Relaxed structures from a DFT study of interstitial Cu in PbZrO3 (Pbam)

They can include metastable forms and reference structures, such as a clean host or a free molecule. Learned potentials proposed many of the starting structures, and made any amorphous part.

A periodic cell (CuO48Pb16Zr16, charge +1), relaxed in r2SCAN with forces of up to 0.23 eV/Å left:
81
Lattice="-5.9157 0 8.2202 5.9157 0 8.2202 0 11.8259 0" pbc="T T T"
O -0.187 9.003 1.747
O 0.181 2.832 1.86
Zr 1.425 4.487 2.034
Zr -1.429 7.398 2.057
Zr 1.476 10.342 2.076
O 0.011 5.944 2.187
O -0.038 11.822 2.422
Pb 0.931 1.742 4.106
O -1.428 1.849 4.109
O 1.622 4.128 4.108
Pb -1.815 4.487 4.102
Pb 1.781 7.389 4.115
O -1.621 7.771 4.109
O 1.201 9.887 4.108
Pb -1.21 10.434 4.108
O -2.944 5.91 5.775
O 2.989 5.886 5.802
O -0.039 11.821 5.796
O -2.972 0.015 6.009
O 2.956 0.006 6.013
O 0.02 5.952 6.029
Zr 1.476 10.343 6.141
Zr -1.564 1.473 6.184
Zr 4.456 1.52 6.198
Zr 1.426 4.485 6.183
Zr -1.429 7.397 6.161
Zr -4.366 10.37 6.198
O 2.75 8.724 6.345
O 0.176 2.835 6.359
O -2.796 3.087 6.449
O 3.127 3.076 6.424
O -3.14 8.74 6.413
O -0.19 9.006 6.469
O -1.185 1.129 8.208
O 4.732 1.13 8.23
Pb 1.237 1.531 8.167
Pb -1.753 4.403 8.219
Pb 4.163 4.403 8.215
O -4.138 4.808 8.217
O 1.778 4.806 8.22
O -1.79 7.063 8.221
O 4.125 7.062 8.216
Pb -4.181 7.456 8.235
Pb 1.734 7.454 8.207
Pb -1.222 10.302 8.247
Pb 4.696 10.302 8.196
O -4.723 10.684 8.234
O 1.192 10.681 8.203
Pb -4.678 1.534 8.264
O 0.175 2.845 9.977
O -2.784 3.081 10.015
O 3.125 3.093 9.993
O 2.782 8.745 10.02
O -3.159 8.732 10.088
O -0.187 9.011 10.082
Zr -1.458 1.52 10.24
Zr 1.549 10.368 10.241
Zr 4.352 1.473 10.252
Zr 1.432 4.449 10.283
Zr -1.428 7.351 10.257
O -2.961 0.009 10.424
O 2.944 0.015 10.428
O 0.005 5.911 10.414
O 0.039 0.023 10.616
O -2.934 5.892 10.635
O 2.966 5.916 10.662
Cu -2.85 0.171 12.329
Pb 1.207 1.348 12.329
O -1.347 1.824 12.329
O 1.64 4.065 12.328
Pb -1.806 4.485 12.324
Pb 1.817 7.37 12.333
O -1.599 7.699 12.329
O 1.4 10.014 12.329
Pb -0.967 10.076 12.332
O 0.038 0.023 14.039
O 0.014 5.918 14.243
Zr 1.433 4.448 14.373
Zr -1.426 7.349 14.401
O -0.19 9.014 14.574
O 0.172 2.848 14.679

A periodic cell (CuO48Pb16Zr16, charge +3), relaxed in r2SCAN:
81
Lattice="-5.9157 0 8.2202 5.9157 0 8.2202 0 11.8259 0" pbc="T T T"
O 0.012 2.953 1.584
O -0.217 9.044 1.921
Zr -1.424 7.381 2.049
Zr -1.444 1.51 2.111
Zr 1.46 4.441 2.103
O -0.065 5.876 2.326
O 0.049 0.068 2.442
Pb -1.151 10.321 4.046
O -1.285 1.916 4.131
O 1.228 4.019 4.126
Pb 1.794 7.427 4.06
O -1.695 7.713 4.121
O 1.331 9.991 4.103
Pb 1.248 1.383 4.231
Pb -1.294 4.593 4.196
O -0.006 0.013 5.801
O -2.95 5.84 5.916
O -0.057 5.892 5.914
O 2.894 5.957 5.914
O 2.937 0.035 6.051
Zr -1.582 1.459 6.106
Zr 1.555 4.467 6.107
Zr 1.522 10.331 6.126
O -2.916 11.773 6.051
Zr -1.416 7.41 6.158
Zr -4.376 10.366 6.183
O 0.024 2.918 6.389
O 3.041 3.015 6.412
O -3.175 8.698 6.359
O 2.771 8.744 6.412
O -0.177 9.011 6.449
O -3.016 2.935 6.457
Pb 2.07 1.109 8.223
O 4.448 1.116 8.218
O -1.127 1.453 8.218
Pb -4.526 1.662 8.217
Cu 0.052 2.902 8.218
Pb 4.491 4.225 8.224
O 1.188 4.389 8.217
Pb -1.998 4.703 8.185
O -4.326 4.845 8.22
O -1.797 7.099 8.219
O 4.249 7.188 8.218
Pb -4.221 7.527 8.221
Pb 1.801 7.516 8.23
Pb 4.699 10.23 8.222
Pb -1.138 10.338 8.228
O -4.74 10.562 8.218
O 1.266 10.639 8.218
O -3.008 2.942 9.988
O 0.042 2.901 10.047
O 3.043 3.016 10.017
O 2.776 8.748 10.03
O -0.164 8.997 9.979
O -3.159 8.714 10.065
Zr -1.582 1.461 10.33
Zr 1.553 4.47 10.327
Zr -1.418 7.404 10.28
Zr 1.52 10.333 10.312
Zr -4.373 10.364 10.256
O 2.93 0.042 10.381
O -2.924 11.784 10.386
O -0.063 5.884 10.525
O 2.892 5.959 10.496
O -0.011 0.004 10.63
O -2.969 5.866 10.555
Pb 1.243 1.389 12.2
Pb -1.302 4.594 12.239
O -1.276 1.912 12.306
O 1.233 4.018 12.31
O -1.688 7.727 12.317
O 1.326 9.979 12.333
Pb 1.794 7.446 12.383
Pb -1.161 10.313 12.397
O 0.053 0.068 13.996
O -0.065 5.88 14.11
Zr -1.445 1.506 14.327
Zr 1.447 4.441 14.329
Zr -1.429 7.384 14.389
O -0.225 9.05 14.518
O 0.012 2.951 14.855

A periodic cell (CuO48Pb16Zr16, charge -1), relaxed in r2SCAN:
81
Lattice="-5.9157 0 8.2202 5.9157 0 8.2202 0 11.8259 0" pbc="T T T"
O 0.115 2.935 1.709
O -0.254 9.072 1.919
Zr -1.417 7.408 2.025
Zr -1.526 1.481 2.159
O 0.058 5.985 2.175
O 0.044 0.044 2.348
Pb -1.185 10.276 4.049
O -2.279 1.403 4.092
Pb 0.872 1.731 4.102
O 1.647 4.126 4.097
Pb -1.829 4.523 4.105
Pb 1.783 7.439 4.092
O -1.644 7.768 4.098
O 1.278 9.907 4.093
O -2.893 5.87 5.739
O 3.037 5.863 5.777
O 0.03 0.033 5.867
Zr -1.525 1.484 6.031
O 0.045 5.973 6.019
Zr 1.529 10.386 6.112
O 3.164 11.652 6.127
Zr 4.434 1.502 6.205
Zr 1.446 4.489 6.183
Zr -1.416 7.416 6.164
Zr -4.365 10.402 6.202
O 2.707 8.67 6.313
O -0.218 9.04 6.303
O -2.807 11.682 6.318
O -2.822 3.062 6.439
O -3.184 8.685 6.351
O 0.121 2.936 6.493
O 3.109 3.06 6.492
Pb -1.287 10.484 8.11
O -1.182 1.16 8.169
O 4.733 1.152 8.243
Pb 1.203 1.549 8.212
Pb -4.707 1.551 8.207
Pb -1.721 4.335 8.163
Pb 4.19 4.333 8.249
O -4.139 4.872 8.192
O 1.784 4.877 8.222
O -1.785 7.124 8.209
O 4.138 7.135 8.205
Pb -4.188 7.498 8.215
Pb 1.717 7.511 8.185
O 1.199 10.538 8.165
O -4.737 10.54 8.251
Pb 4.615 10.478 8.275
O 0.113 2.945 9.938
O -2.815 3.055 9.918
O 3.084 3.051 9.963
O -3.222 8.663 10.097
O 2.711 8.664 10.084
O 3.144 11.64 10.112
Zr -1.481 1.504 10.206
Zr -4.466 4.486 10.233
Zr -1.422 7.403 10.242
O -0.203 9.053 10.208
Zr 1.547 10.402 10.213
Zr 1.426 4.488 10.26
Zr -4.378 10.389 10.291
O -2.743 11.647 10.276
O 0.061 5.997 10.43
O 0.179 0.156 10.456
O -2.873 5.859 10.636
O 3.033 5.867 10.682
Cu -2.909 0.456 12.309
Pb 1.24 1.494 12.328
O -1.362 1.785 12.315
O 1.637 4.073 12.315
Pb -1.814 4.499 12.321
Pb 1.82 7.478 12.299
O -1.658 7.761 12.315
Pb -1.006 10.121 12.332
O 1.438 10.157 12.318
O 0.148 0.126 14.165
O 0.043 5.976 14.204
Zr 1.426 4.49 14.372
Zr -1.423 7.398 14.39
O -0.195 9.042 14.417
O 0.128 2.925 14.691

A periodic cell (CuO48Pb16Zr16, atomic moments summing to 0.6 μB), relaxed in r2SCAN with forces of up to 0.34 eV/Å left:
81
Lattice="-5.9157 0 8.2202 5.9157 0 8.2202 0 11.8259 0" pbc="T T T"
O 0.124 2.902 1.779
O -0.235 9.044 1.844
Zr 1.432 4.489 2.032
Zr -1.427 7.401 2.054
Zr 1.493 10.361 2.082
O 0.05 5.98 2.191
O 0.012 0.043 2.425
O -1.926 1.67 4.109
Pb 0.93 1.75 4.106
O 1.681 4.149 4.108
Pb -1.813 4.456 4.089
Pb 1.784 7.423 4.112
O -1.636 7.771 4.11
O 1.223 9.89 4.11
Pb -1.187 10.375 4.117
O 0.017 0.046 5.795
O -2.883 5.843 5.762
O 3.04 5.854 5.819
O 0.068 5.996 6.032
Zr -1.548 1.465 6.147
Zr 1.494 10.361 6.137
O 3.078 11.714 6.083
Zr 4.46 1.503 6.201
Zr 1.434 4.485 6.183
Zr -1.424 7.398 6.165
Zr -4.376 10.37 6.207
O -2.884 11.739 6.201
O 2.709 8.684 6.323
O 0.113 2.911 6.445
O -3.204 8.669 6.359
O -0.244 9.052 6.365
O -2.848 3.033 6.52
O 3.096 3.036 6.476
O -1.165 1.1 8.211
O 4.748 1.101 8.227
Pb 1.241 1.549 8.178
Pb -4.675 1.553 8.247
Pb -1.745 4.369 8.209
Pb 4.174 4.368 8.222
O -4.14 4.855 8.215
O 1.776 4.852 8.222
O -1.79 7.109 8.217
O 4.128 7.106 8.22
Pb -4.195 7.46 8.243
Pb 1.725 7.46 8.199
Pb -1.26 10.368 8.222
Pb 4.657 10.36 8.216
O -4.752 10.614 8.249
O 1.162 10.617 8.187
O 3.086 3.051 9.932
O 0.152 2.883 9.962
O -2.81 3.047 9.965
O -3.201 8.691 10.115
O 2.729 8.685 10.065
O -0.217 9.043 10.129
Zr -1.456 1.502 10.236
Zr 1.54 10.366 10.229
O 3.015 11.754 10.239
Zr 4.367 1.463 10.287
Zr 1.436 4.466 10.273
Zr -1.425 7.371 10.255
O 0.042 5.952 10.417
O -2.84 11.717 10.35
O 0.096 0.063 10.587
O -2.888 5.866 10.619
O 3.018 5.859 10.676
Cu -2.849 0.297 12.328
Pb 1.281 1.404 12.322
O -1.348 1.809 12.329
O 1.649 4.034 12.328
Pb -1.811 4.489 12.318
Pb 1.832 7.428 12.346
O -1.614 7.717 12.329
Pb -0.98 10.115 12.329
O 1.418 10.051 12.329
O 0.104 0.07 14.072
O 0.063 5.971 14.237
Zr 1.438 4.463 14.381
Zr -1.424 7.367 14.402
O -0.223 9.049 14.528
O 0.138 2.897 14.701

A periodic cell (CuO48Pb16Zr16, charge +2, atomic moments summing to 0.9 μB), relaxed in r2SCAN:
81
Lattice="-5.9157 0 8.2202 5.9157 0 8.2202 0 11.8259 0" pbc="T T T"
O -0.147 8.998 1.809
O 0.169 2.825 1.862
Zr 1.422 4.482 2.027
Zr -1.419 7.397 2.072
O 0.013 5.938 2.215
O -0.062 11.799 2.411
Cu 2.957 0.003 4.11
Pb 0.947 1.771 4.107
O -1.394 1.868 4.109
O 1.602 4.113 4.108
Pb -1.807 4.508 4.101
Pb 1.825 7.377 4.113
O -1.662 7.744 4.108
O 1.68 10.258 4.109
Pb -1.314 10.533 4.113
O 2.963 5.915 5.731
O -2.958 0.004 5.845
O -2.95 5.912 5.807
O -0.059 11.802 5.807
O 0.023 5.948 6.001
O 2.959 0.003 6.06
Zr -1.418 7.396 6.146
Zr -1.555 1.475 6.19
Zr 4.447 1.516 6.202
Zr 1.422 4.481 6.189
Zr 1.468 10.323 6.206
Zr -4.367 10.365 6.19
O 0.164 2.83 6.355
O 3.131 3.099 6.432
O 2.772 8.733 6.426
O -3.111 8.766 6.433
O -0.153 9.004 6.404
O -2.828 3.057 6.453
O -1.22 1.101 8.206
O 4.695 1.102 8.231
Pb 1.24 1.546 8.172
Pb -1.755 4.396 8.195
Pb 4.162 4.394 8.238
O -4.146 4.807 8.217
O 1.769 4.804 8.22
O -1.773 7.045 8.216
O 4.143 7.041 8.221
Pb -4.167 7.439 8.198
Pb 1.751 7.436 8.243
Pb 4.669 10.295 8.181
O -4.702 10.736 8.205
O 1.212 10.736 8.232
Pb -4.672 1.55 8.26
Pb -1.245 10.296 8.263
O 0.139 2.847 10.023
O -2.781 3.103 10.004
O 3.097 3.067 9.992
O -3.138 8.739 10.01
O 2.816 8.776 9.993
O -0.175 9.019 10.083
Zr -1.469 1.516 10.234
Zr 4.361 1.474 10.246
Zr -1.425 7.359 10.248
Zr -4.448 10.324 10.233
Zr 1.551 10.363 10.248
Zr 1.414 4.444 10.291
O -2.959 0.006 10.379
O -0.013 5.905 10.431
O 0.059 0.047 10.634
O 2.953 0.009 10.592
O 2.957 5.92 10.63
O -2.958 5.92 10.706
Pb 1.33 1.298 12.324
O -1.7 1.583 12.328
O 1.659 4.096 12.328
Pb -1.833 4.461 12.325
Pb 1.807 7.338 12.338
O -1.599 7.728 12.329
O 1.384 9.973 12.328
Pb -0.951 10.069 12.329
O 0.062 0.05 14.022
O -0.003 5.914 14.223
Zr 1.416 4.444 14.364
Zr -1.424 7.359 14.41
O 0.135 2.852 14.638
O -0.18 9.024 14.574

A periodic cell (CuO48Pb16Zr16, charge -3), relaxed in r2SCAN with forces of up to 0.12 eV/Å left:
81
Lattice="-5.9157 0 8.2202 5.9157 0 8.2202 0 11.8259 0" pbc="T T T"
O 0.109 2.936 1.785
O -0.194 8.995 1.936
Zr 1.419 4.518 2.042
O 0.063 0.036 2.19
Zr -1.503 1.514 2.171
O 0.017 5.96 2.271
O -2.266 1.58 4.087
Pb 0.961 1.652 4.15
O 1.645 4.055 4.097
Pb -1.826 4.561 4.112
Pb 1.761 7.503 4.052
O -1.686 7.787 4.104
O 1.142 9.861 4.08
Pb -1.272 10.17 4.072
O -2.946 5.875 5.728
O 3.011 5.86 5.769
Zr -1.514 1.522 6.035
O -0.039 5.905 5.952
Zr 1.687 10.517 6.011
O 0.036 11.822 6.016
Zr 4.316 1.404 6.149
Zr 1.423 4.513 6.167
Zr -1.434 7.406 6.187
Zr -4.361 10.42 6.174
O 2.799 8.761 6.311
O -0.173 8.979 6.303
O -2.842 11.757 6.317
O 0.148 2.909 6.377
O -2.8 3.101 6.426
O 3.126 3.064 6.436
O -3.148 8.679 6.357
O 2.943 0.074 6.906
Pb -1.167 10.547 7.992
O -1.207 1.287 8.141
O 4.803 1.284 8.247
Pb -4.739 1.624 8.223
Pb 1.295 1.56 8.233
Pb 4.145 4.306 8.204
Pb -1.795 4.35 8.189
O -4.224 4.752 8.187
O 1.74 4.759 8.205
O -1.774 7.097 8.212
O 4.287 7.079 8.184
Pb -4.272 7.741 8.229
Pb 1.548 7.856 8.173
O -4.538 10.284 8.24
O 1.287 10.287 8.18
Pb 4.459 10.635 8.376
O 3.079 3.036 9.929
O -2.84 3.054 9.932
O 2.792 8.716 10.009
O -0.045 8.857 10.037
O 0.112 2.958 10.073
O 3.124 11.689 10.071
Zr -1.479 1.539 10.169
Zr 1.415 4.525 10.244
Zr -1.425 7.398 10.246
Zr 4.469 7.415 10.194
O -3.194 8.658 10.16
O -2.79 11.737 10.182
O 0.19 0.154 10.288
Zr -4.373 10.409 10.318
Zr 1.475 10.4 10.318
O -0.014 5.922 10.487
O -2.892 5.827 10.622
O 3.014 5.868 10.678
Cu -2.88 0.218 12.229
Pb 1.23 1.631 12.348
O -1.359 1.68 12.277
O 1.654 4.022 12.305
Pb -1.806 4.495 12.33
O -1.698 7.77 12.301
O 1.975 10.146 12.329
Pb 1.799 7.567 12.362
Pb -1.081 10.187 12.42
O -0.037 5.889 14.108
O 0.01 11.787 14.211
Zr 1.39 4.488 14.364
Zr -1.441 7.401 14.392
O -0.065 8.91 14.357
O 0.168 2.818 14.537

A periodic cell (CuO48Pb16Zr16, charge -2, atomic moments summing to 0.6 μB), relaxed in r2SCAN:
81
Lattice="-5.9157 0 8.2202 5.9157 0 8.2202 0 11.8259 0" pbc="T T T"
O 0.099 2.942 1.777
Zr 1.419 4.51 2.037
O -0.196 8.995 1.951
Zr -1.501 1.516 2.122
O 0.042 0.028 2.293
O 0.041 5.979 2.25
Pb 1.743 7.483 4.021
O -2.143 1.599 4.083
O 1.679 4.087 4.097
Pb -1.822 4.554 4.116
O -1.695 7.765 4.098
O 1.16 9.83 4.085
Pb -1.201 10.183 4.093
Pb 0.972 1.66 4.172
O -2.932 5.863 5.746
O 3.025 5.842 5.804
O 0.016 0.009 5.896
O -0.028 5.924 5.961
Zr 1.643 10.52 6.022
Zr -1.53 1.511 6.085
Zr 4.337 1.418 6.156
Zr 1.419 4.518 6.168
Zr -1.427 7.414 6.174
Zr -4.368 10.425 6.19
O -3.176 8.678 6.322
O 2.803 8.782 6.316
O -0.196 9.009 6.274
O -2.894 11.794 6.299
O 0.144 2.901 6.388
O 3.092 3.028 6.47
O -2.815 3.078 6.466
O 2.984 0.019 6.872
Pb 1.617 7.811 8.148
Pb -1.18 10.483 8.09
O -1.159 1.19 8.153
O 4.842 1.229 8.239
Pb -4.69 1.638 8.212
Pb 1.343 1.599 8.206
Pb 4.135 4.344 8.202
Pb -1.802 4.39 8.208
O -4.217 4.764 8.189
O 1.738 4.791 8.204
O 4.221 7.092 8.191
O -1.775 7.151 8.209
Pb -4.25 7.703 8.241
O -4.592 10.327 8.25
O 1.207 10.333 8.162
Pb 4.507 10.602 8.325
O -2.829 3.042 9.93
O 3.06 3.012 9.887
O 0.129 2.949 10.035
O 2.774 8.717 9.997
O 3.114 11.717 10.041
O -0.117 8.957 10.13
Zr -1.438 1.536 10.166
Zr 1.426 4.528 10.246
Zr -1.415 7.404 10.247
Zr 4.469 7.413 10.213
O -3.201 8.666 10.165
O -2.809 11.759 10.185
Zr -4.384 10.415 10.317
Zr 1.529 10.426 10.266
O 0.155 0.106 10.41
O 0.007 5.945 10.46
O -2.876 5.827 10.582
O 3.044 5.834 10.653
Cu -2.847 0.268 12.197
O -1.351 1.713 12.283
O 1.666 4.02 12.304
Pb -1.81 4.504 12.308
O -1.711 7.723 12.309
O 1.74 10.152 12.314
Pb 1.261 1.597 12.359
Pb 1.788 7.581 12.403
Pb -1.089 10.112 12.424
O -0.015 5.903 14.135
O -0.014 11.765 14.167
O -0.092 8.918 14.341
Zr 1.397 4.482 14.363
Zr -1.443 7.378 14.398
O 0.172 2.811 14.54

A periodic cell (CuO48Pb16Zr16, charge -5), relaxed in r2SCAN with forces of up to 0.19 eV/Å left:
81
Lattice="-5.9157 0 8.2202 5.9157 0 8.2202 0 11.8259 0" pbc="T T T"
O -0.001 3.079 1.512
O -0.042 8.859 1.774
Zr 1.411 4.479 2.042
Zr -1.406 7.417 2.015
O 0.018 11.773 2.068
Zr -1.471 1.594 2.173
O 0.029 5.946 2.178
Pb -1.333 10.463 3.958
Pb 0.851 1.382 4.071
O -2.292 1.865 4.077
O 1.659 4.207 4.076
Pb 1.78 7.485 4.065
O -1.6 7.708 4.104
O 1.068 9.822 4.069
Pb -1.827 4.477 4.172
O -2.95 5.908 5.741
O 3.016 5.873 5.782
Zr -1.508 1.439 6.042
O -0.024 5.908 5.985
Zr 1.568 10.494 6.014
Zr 4.301 1.399 6.142
Zr 1.419 4.474 6.127
O 0.16 2.852 6.16
Zr -1.402 7.429 6.17
O 2.754 8.751 6.22
Zr -4.38 10.409 6.17
O -2.772 3.16 6.332
O -3.144 8.674 6.283
O -2.885 11.819 6.31
O 3.135 3.062 6.381
O -0.145 9.014 6.388
O 2.918 0.048 6.85
O 0.022 11.804 6.768
O 4.738 1.274 8.234
Pb 1.233 1.456 8.165
Pb -4.795 1.591 8.16
O -1.34 1.74 8.167
Pb -1.752 4.199 8.151
Pb 4.173 4.312 8.203
O -4.149 4.71 8.188
O 1.651 4.686 8.184
O -1.74 7.179 8.2
O 4.187 7.164 8.19
Pb -4.272 7.747 8.24
Pb 1.653 7.813 8.192
O -4.415 10.244 8.216
Pb -1.152 10.38 8.152
O 1.524 10.15 8.254
Pb 4.333 10.665 8.382
O 3.116 3.109 9.93
O 0.098 0.066 10.039
O -0.057 8.869 10.014
O -2.796 3.126 10.084
O -2.843 11.781 10.14
Zr -1.501 1.53 10.182
Zr 1.439 4.509 10.221
Zr -1.415 7.351 10.223
O -3.14 8.667 10.189
O 2.796 8.691 10.151
O 3.115 11.74 10.179
O 0.177 2.876 10.274
Zr -4.371 10.353 10.307
Zr 1.462 10.368 10.369
O -0.011 5.897 10.469
O -2.901 5.879 10.607
O 2.995 5.864 10.655
Cu -2.888 0.1 12.23
O -1.399 1.583 12.29
Pb 1.266 1.741 12.315
O 1.636 4.072 12.326
Pb -1.855 4.478 12.27
O -1.629 7.774 12.299
Pb 1.897 7.53 12.358
Pb -1.052 10.143 12.397
O 2.053 10.245 12.361
O -0.014 5.929 14.206
O -0.006 11.792 14.307
Zr 1.415 4.519 14.391
Zr -1.453 7.404 14.394
O -0.095 8.945 14.391
O 0.169 2.826 14.526

A periodic cell (CuO48Pb16Zr16, charge -4, atomic moments summing to 0.6 μB), relaxed in r2SCAN with forces of up to 0.35 eV/Å left:
81
Lattice="-5.9157 0 8.2202 5.9157 0 8.2202 0 11.8259 0" pbc="T T T"
O 0.043 3.03 1.667
O -0.217 9.015 1.938
O 0.077 0.051 2.031
Zr 1.42 4.517 2.034
Zr -1.498 1.534 2.186
O 0.05 6 2.228
Pb -1.333 10.172 4.025
Pb 0.889 1.564 4.092
O -2.292 1.734 4.076
O 1.641 4.141 4.082
Pb 1.788 7.483 4.056
O -1.659 7.8 4.111
O 1.094 9.921 4.093
Pb -1.829 4.48 4.15
O -2.956 5.909 5.701
O 3.013 5.88 5.76
Zr -1.508 1.475 6.013
O -0.032 5.905 5.969
Zr 1.662 10.49 6.037
Zr 4.309 1.386 6.142
Zr 1.434 4.498 6.139
O 0.169 2.883 6.248
Zr -1.42 7.391 6.19
Zr -4.363 10.42 6.173
O -2.754 3.171 6.321
O -3.153 8.665 6.333
O 2.785 8.748 6.273
O -0.176 8.985 6.329
O -2.836 11.772 6.29
O 3.135 3.061 6.388
O 0.031 11.798 6.521
O 2.944 0.043 6.919
Pb 1.235 1.466 8.141
O -1.353 1.658 8.143
Pb -1.093 10.42 8.06
O 4.741 1.361 8.233
Pb -4.8 1.589 8.25
Pb -1.731 4.193 8.155
Pb 4.166 4.254 8.197
O -4.176 4.711 8.182
O 1.705 4.714 8.19
O -1.78 7.147 8.21
O 4.255 7.155 8.184
Pb -4.238 7.734 8.219
Pb 1.622 7.821 8.195
O -4.502 10.234 8.231
O 1.399 10.167 8.222
Pb 4.436 10.63 8.409
O 3.111 3.078 9.938
O -0.05 8.849 10.033
O 0.122 0.098 10.057
O -2.791 3.133 10.06
O 2.793 8.709 10.078
O 3.126 11.703 10.134
Zr -1.493 1.527 10.17
O 0.164 2.904 10.209
Zr 1.431 4.509 10.221
Zr -1.417 7.368 10.239
Zr 4.476 7.399 10.209
O -3.194 8.662 10.185
O -2.839 11.771 10.189
Zr -4.379 10.387 10.308
Zr 1.459 10.377 10.351
O -0.016 5.9 10.463
O -2.912 5.884 10.65
O 3.002 5.88 10.679
Cu -2.901 0.183 12.265
O -1.354 1.614 12.28
Pb 1.232 1.713 12.32
O 1.658 4.046 12.306
Pb -1.835 4.442 12.269
O -1.66 7.8 12.295
O 2.027 10.158 12.348
Pb 1.817 7.524 12.384
Pb -1.067 10.185 12.409
O 0.002 5.923 14.152
O -0.079 8.934 14.334
O -0.003 11.783 14.293
Zr 1.406 4.49 14.379
Zr -1.431 7.392 14.378
O 0.179 2.817 14.49

A periodic cell (CuO48Pb16Zr16, charge +2, atomic moments summing to 0.9 μB), relaxed in r2SCAN with forces of up to 0.33 eV/Å left:
81
Lattice="-5.9157 0 8.2202 5.9157 0 8.2202 0 11.8259 0" pbc="T T T"
O 0.189 2.832 1.832
O -0.239 9.055 1.845
Zr 1.405 4.53 2.024
O -0.009 5.952 2.136
Zr -1.452 7.389 2.058
O -0.034 0.007 2.324
Pb 1.215 1.555 3.541
O -1.42 1.795 4.078
O 1.618 4.177 4.078
Pb -1.801 4.42 4.113
Pb 1.817 7.418 4.11
O -1.616 7.807 4.101
O 1.274 10.015 4.106
Pb -1.16 10.276 4.082
O 3.042 5.839 5.812
O -2.902 5.909 5.764
O 0.152 0.172 5.898
O 0.065 6.032 6.026
O 2.897 0.071 6.088
Zr -1.525 1.48 6.142
Zr 1.41 4.529 6.13
O -2.875 11.765 6.071
Cu 1.557 1.528 6.181
Zr -1.441 7.41 6.154
Zr 1.494 10.314 6.171
Zr -4.364 10.365 6.172
O 0.157 2.891 6.334
O 2.728 8.705 6.333
O -0.289 9.143 6.325
O 2.96 2.928 6.372
O -2.783 3.09 6.399
O -3.205 8.69 6.363
Pb -4.723 1.504 8.139
O -1.252 1.205 8.242
O 4.734 1.172 8.211
Pb -1.74 4.337 8.212
Pb 4.105 4.396 8.228
O -4.106 4.807 8.201
O 1.776 4.843 8.211
O -1.77 7.104 8.207
O 4.113 7.066 8.209
Pb -4.178 7.435 8.211
Pb 1.732 7.419 8.205
Pb 4.688 10.325 8.221
Pb -1.252 10.366 8.214
O -4.746 10.648 8.214
O 1.15 10.58 8.23
Pb 1.219 1.354 8.794
O 3.075 3.068 9.985
O 2.761 8.719 10.043
O 0.107 2.915 10.14
O -2.814 3.103 10.097
O -3.163 8.736 10.068
O -0.261 9.088 10.133
O 2.881 0.023 10.307
Zr -1.587 1.468 10.279
Zr 4.333 1.457 10.271
Zr 1.414 4.502 10.28
Zr -1.434 7.395 10.252
Zr -4.414 10.315 10.261
Zr 1.507 10.268 10.293
O -3.072 0.07 10.42
O 0.023 5.977 10.437
O 0.071 0.121 10.506
O -2.935 5.923 10.613
O 2.986 5.902 10.659
Pb -1.808 4.449 12.224
O -1.332 1.799 12.329
O 1.659 4.092 12.329
O -1.642 7.774 12.331
O 1.284 10.048 12.336
Pb 1.133 1.503 12.36
Pb 1.772 7.346 12.391
Pb -1.151 10.198 12.395
O 0.062 0.066 14.092
O 0.117 6.023 14.233
Zr -1.455 1.466 14.373
Zr 1.442 4.465 14.373
Zr -1.415 7.361 14.39
O -0.258 9.073 14.541
O 0.12 2.904 14.603

A periodic cell (CuO48Pb16Zr16, atomic moments summing to 0.6 μB), relaxed in r2SCAN with forces of up to 0.20 eV/Å left:
81
Lattice="-5.9157 0 8.2202 5.9157 0 8.2202 0 11.8259 0" pbc="T T T"
O -0.203 8.986 1.807
O 0.163 2.819 1.867
Zr 1.443 4.421 2.139
O 0.113 6.032 2.07
O -0.018 11.788 2.409
Pb 1.158 1.422 4.115
O -1.317 1.715 4.13
O 1.855 3.904 4.128
Pb -1.944 4.13 4.117
Cu -0.153 6.019 4.122
O -1.538 7.632 4.129
Pb 1.996 7.625 4.127
O 1.3 10.016 4.132
Pb -1.152 10.317 4.187
O -2.915 5.828 5.839
O 3.055 5.826 5.836
O 0.003 11.806 5.842
O -2.924 11.737 6.022
O 2.98 11.784 6.046
Zr 1.451 4.415 6.12
Zr -1.551 1.413 6.2
Zr 4.376 1.465 6.187
O 0.131 6.045 6.176
Zr -1.498 7.388 6.238
Zr -4.405 10.325 6.174
Zr 1.527 10.362 6.216
O -3.205 8.663 6.291
O 2.717 8.677 6.32
O 0.141 2.838 6.396
O -0.255 9.035 6.399
O -2.86 2.997 6.451
O 3.075 3.006 6.529
O -1.192 1.091 8.237
O 4.727 1.093 8.242
Pb 1.215 1.572 8.222
Pb -1.774 4.357 8.229
O 1.759 4.774 8.205
O 4.083 7.076 8.222
Pb 1.654 7.323 8.174
Pb -1.224 10.312 8.238
O -4.735 10.653 8.225
O 1.163 10.657 8.245
Pb -4.708 1.556 8.263
Pb 4.136 4.349 8.26
O -4.156 4.779 8.272
O -1.842 7.099 8.251
Pb -4.292 7.322 8.339
Pb 4.687 10.293 8.256
O 0.134 2.837 9.994
O -2.817 3.037 9.96
O 3.08 3.015 10.033
O -0.227 9.029 10.037
O 2.767 8.721 10.104
Zr 4.403 7.396 10.25
O -3.182 8.693 10.175
Zr 4.358 1.398 10.281
Zr -1.548 1.458 10.29
Zr 1.404 4.447 10.285
O 0.037 5.961 10.292
Zr -1.414 7.373 10.271
Zr 1.509 10.313 10.306
Zr -4.406 10.357 10.269
O -2.976 11.817 10.428
O 2.926 11.794 10.446
O 2.973 5.849 10.621
O -2.893 5.853 10.643
O -0.004 0.014 10.695
Pb 1.126 1.439 12.319
O -1.346 1.859 12.348
Pb -1.711 4.469 12.326
O 1.263 9.948 12.346
O 1.254 4.207 12.352
Pb 1.771 7.275 12.427
O -1.526 7.701 12.351
Pb -1.152 10.354 12.368
O 0.026 0.029 13.997
Zr 1.405 4.429 14.418
O 0.118 6.033 14.377
Zr -1.414 7.361 14.428
O -0.255 9.054 14.644
O 0.105 2.868 14.725
